{"compound": "TaNbAg3", "space_group": "No. 63", "method": "PET-OMAD-S (machine-learned potential)", "remark": "without LO-TO splitting", "ω_max(Γ) [1/cm]": 200}
{"compound": "Nb2W3Mo4", "space_group": "P-3m1", "method": "SevenNet-0 (machine-learned potential)", "remark": "without LO-TO splitting", "ω_max(Γ) [1/cm]": 213}
{"compound": "Rh2PtCu3", "space_group": "No. 38", "method": "HSE06", "remark": "without LO-TO splitting", "ω_max(Γ) [1/cm]": 231}
{"compound": "tetragonal barium dioxide", "space_group": "No. 139", "system": "uniaxial strain ∥ [001]: -0.75%", "method": "r2SCAN+D3(BJ)-ATM", "remark": "without LO-TO splitting", "ω_max(Γ) [1/cm]": 917, "measured": "unstrained BaO2 (I4/mmm): highest zone-centre phonon 843 cm⁻¹ (powder, Raman)"}